DFT results

vdW-DF-cx gives hexagonal YSi2 a ΔHf of -0.60 eV per atom. PBE0 gives chalcostibite CuSbS2 a ΔHf of -0.32 eV per atom. As measured, CuSbS2 (Pnma) has a formation enthalpy of -126.9 kJ/mol (powder, 298 K, EMF with a Cu+ solid electrolyte).